Simulation summary

Crystal & Space group & System & measured & Theory & Remark & Result \\
\hline
Cu$_2$Ge$_2$MoTe$_5$ & P-1, No. 2 & - & - & r2SCAN+rVV10 & - & mean atomic volume 25.2 Å3/atom \\
FeHfMnN$_3$ & P3m1, No. 156 & - & - & DFT (r2SCAN) & - & formation energy from the elements -0.84 eV per atom \\
InSbSn$_3$ & Imma, No. 74 & (103) surface plane & - & r2SCAN+rVV10 & - & vacuum work function 4.26 eV \\
In$_2$Pt$_6$Y & R3m, No. 160 & - & - & DFT (r2SCAN) & - & ρ$_{calc}$ 14.28 g cm⁻³; E$_{coh}$ per atom 5.41 eV per atom; DOS(E$_F$) 0.489 per eV per atom \\
Al$_2$F$_8$O$_2$ & P2$_1$, No. 4 & - & - & r2SCAN+rVV10 & - & net magnetic moment μ 0.00 Bohr magnetons per atom \\
Co$_4$Ge$_4$Mo$_3$Zn & I-42m, No. 121 & - & - & r2SCAN+rVV10 & - & compression modulus 199 GPa \\
NaSrHgCdGeBi & P21/m & - & - & DFT (r2SCAN) & - & ρ$_{calc}$ 7.20 g cm⁻³; ΔE vs. competing phases 47 meV atom⁻¹; E$_{coh}$ per atom 2.21 eV per atom; DOS(E$_F$) 0.05 per eV per atom \\
Pt$_2$Se$_6$SnV & Pm, No. 6 & - & - & r2SCAN+rVV10 & - & ρ$_{calc}$ 7.92 g cm⁻³; ΔE vs. competing phases 73 meV atom⁻¹; E$_{coh}$ per atom 4.24 eV per atom; DOS(E$_F$) 0.23 per eV per atom \\
Al$_4$Fe$_8$Y & I4/mmm, No. 139 & - & - & DFT (r2SCAN) & - & ρ$_{calc}$ 5.88 g cm⁻³; ΔE vs. competing phases 77 meV atom⁻¹; E$_{coh}$ per atom 4.47 eV per atom; DOS(E$_F$) 0.60 per eV per atom \\
cubic SrVO3 & Pm-3m & - & volume = 11.35 Å³/atom (diffraction) & r2SCAN+rVV10 & - & mean atomic volume 11.2 Å3/atom \\
OsSbTe & Pbca, No. 61 & - & - & r2SCAN+rVV10 & - & mean atomic volume 22.0 Å3/atom \\
CMoNb & Fdd2, No. 43 & - & - & DFT (r2SCAN) & - & compression modulus 273 GPa \\
B$_2$CaO$_6$Se & P3$_2$, No. 145 & ISPIN = 1 & - & DFT (r2SCAN) & - & ρ$_{calc}$ 3.30 g cm⁻³; E$_{coh}$ per atom 5.71 eV per atom \\
MnV$_2$ & I4/mmm, No. 139 & double counting: fixed, bands: pbesol, kelvin: 600 & - & PBEsol+DMFT at 600 K with a fixed double counting, paramagnetic & - & theoretical paramagnetic-phase band gap from dynamical mean-field theory 0.0 eV; mass renormalisation factor within DMFT 1.22; DMFT-calculated electronic heat capacity coefficient per f.u. 4.1 mJ/(mol K²); largest long-lived local moment along one axis in paramagnetic DMFT 0.07 μB; largest single-axis instantaneous local moment from dynamical mean-field theory 1.89 μB \\
MnCo2CuInSi & P4/nmm & - & - & DFT (r2SCAN) & - & mean atomic volume 13.5 Å3/atom \\
Ni$_2$Sc$_2$Te$_5$ & C2/m, No. 12 & - & - & r2SCAN+rVV10 & - & formation energy from the elements -0.75 eV per atom \\
GdPaO4 & R-3m & - & - & DFT (r2SCAN) & - & maximum local magnetic moment 6.89 μB; net magnetization 0.00 T; magnetic energy difference ΔE = E$_{other}$ − E$_{FM}$ (lowest-energy other order) -1 meV per magnetic atom \\
C$_3$CaZr$_5$ & P2/c, No. 13 & - & - & DFT (r2SCAN) & the magnetic order is undecided & net magnetic moment μ 0.04 Bohr magnetons per atom \\
BaS$_2$Se$_2$Ta$_2$ & Pmm2, No. 25 & - & - & r2SCAN+rVV10 & - & ρ$_{calc}$ 7.32 g cm⁻³; ΔE vs. competing phases 40 meV atom⁻¹; E$_{coh}$ per atom 5.82 eV per atom \\
C$_8$Co$_2$CuTi$_8$ & P4/nmm, No. 129 & - & - & DFT (r2SCAN) & - & compression modulus 240 GPa \\
HgNiO$_6$Ti$_2$ & R-3, No. 148 & - & - & r2SCAN+U & - & compression modulus 175 GPa \\
Fe2Al5Ge3 & R-3m & - & - & DFT (r2SCAN) & - & ρ$_{calc}$ 4.51 g cm⁻³; ΔE vs. competing phases 198 meV atom⁻¹; E$_{coh}$ per atom 3.86 eV per atom; DOS(E$_F$) 0.40 per eV per atom \\
Ba$_2$FeMnO$_{12}$Sr$_2$Ta$_2$ & C2/m, No. 12 & - & - & DFT (r2SCAN) & - & maximum local magnetic moment 4.10 μB; net magnetization 0.00 T; magnetic energy difference ΔE = E$_{other}$ − E$_{FM}$ (lowest-energy other order) -43 meV per magnetic atom \\
K2LiSb3O9 & P-3 & - & - & hybrid DFT (HSE06) & - & theoretical electronic band gap 4.11 eV \\
Mn4OsIrPd4 & Amm2 & - & - & DFT (r2SCAN) & - & theoretical electronic band gap 0.00 eV \\
HHfNi$_3$ & Pm-3m, No. 221 & (111) surface plane & - & DFT (r2SCAN) & - & vacuum work function 4.50 eV \\
Al$_2$K$_{24}$P$_6$Sb$_6$Si$_2$Te & P-3, No. 147 & - & - & hybrid DFT (HSE06) & - & theoretical electronic band gap 0.86 eV \\
SrFe4Si2P2 & P4/nmm & - & - & DFT (r2SCAN) & - & ρ$_{calc}$ 5.35 g cm⁻³; ΔE vs. competing phases 36 meV atom⁻¹; E$_{coh}$ per atom 4.59 eV per atom; DOS(E$_F$) 0.21 per eV per atom \\
PdTe$_4$ & P2$_1$/c, No. 14 & - & - & r2SCAN+rVV10 & - & mean atomic volume 28.2 Å3/atom \\
SSe$_2$Ti & P2$_1$/m, No. 11 & - & - & r2SCAN+rVV10 & - & mean atomic volume 20.6 Å3/atom \\
Al$_5$AuSi$_4$ & Pm, No. 6 & - & - & DFT (r2SCAN) & - & mean atomic volume 19.1 Å3/atom \\
spinel cobalt ferrite & - & - & saturation moment per atom = 0.529 μB (inverse spinel, extrapolated to 0 K) & r2SCAN+U & - & net magnetic moment μ 1.00 Bohr magnetons per atom \\